{"formula": "RbICl2", "sg": "Pnma", "xc": "r²SCAN+rVV10", "cell volume per atom [Å³/atom]": 32.3}
{"formula": "ThCr2Si2-type SrCo2P2", "sg": "I4/mmm", "xc": "r²SCAN+rVV10", "cell volume per atom [Å³/atom]": 16.2, "experimental value": "volume = 16.71 Å³/atom (diffraction)"}
{"formula": "Mg2ZnAsP", "sg": "P2/m", "xc": "DFT (r2SCAN)", "cell volume per atom [Å³/atom]": 19.2}
{"formula": "K2TaNbO6 (potassium tantalum niobium oxide)", "sg": "R3m", "xc": "DFT (PBEsol)", "cell volume per atom [Å³/atom]": 12.7}
{"formula": "Sm3Ga5HfO14 (samarium gallium hafnium oxide)", "sg": "P1", "xc": "DFT (r2SCAN)", "cell volume per atom [Å³/atom]": 12.7}
{"formula": "CrSCl", "sg": "I41md", "xc": "r²SCAN+rVV10", "cell volume per atom [Å³/atom]": 19.6}
{"formula": "CsAgO (cesium silver oxide)", "sg": "I4/mmm", "xc": "DFT (r2SCAN)", "cell volume per atom [Å³/atom]": 27.2, "experimental value": "volume = 26.96 Å³/atom (diffraction)"}
{"formula": "Sc-Pt-Zn-Ga compound ScPtZnGa", "sg": "F-43m", "xc": "DFT (r2SCAN)", "cell volume per atom [Å³/atom]": 15.9}
{"formula": "RbGeH3", "sg": "Cm", "xc": "r²SCAN+rVV10", "cell volume per atom [Å³/atom]": 19.6}
{"formula": "Cs2CaHfO4 (cesium calcium hafnium oxide)", "sg": "P21/m", "xc": "DFT (r2SCAN)", "cell volume per atom [Å³/atom]": 21.7}
{"formula": "Cs2S2O7", "sg": "C2", "xc": "DFT (r2SCAN)", "cell volume per atom [Å³/atom]": 19.9}
{"formula": "PbNbS2 (lead niobium sulfide)", "sg": "P63/mmc", "xc": "DFT (r2SCAN)", "cell volume per atom [Å³/atom]": 22.0}
{"formula": "CdSn2F6 (cadmium tin fluoride)", "sg": "P1", "xc": "DFT (r2SCAN)", "cell volume per atom [Å³/atom]": 15.7}
{"formula": "BiCl3 (bismuth chloride)", "sg": "P-31c", "xc": "r²SCAN+D4", "cell volume per atom [Å³/atom]": 29.0, "experimental value": "BiCl3 (Pna21): volume = 27.58 Å³/atom (diffraction)"}
{"formula": "NaAgSn2Te3", "sg": "R3m", "xc": "r²SCAN+rVV10", "cell volume per atom [Å³/atom]": 29.8}
{"formula": "VO2F", "sg": "C2/m", "xc": "DFT (r2SCAN)", "cell volume per atom [Å³/atom]": 13.0}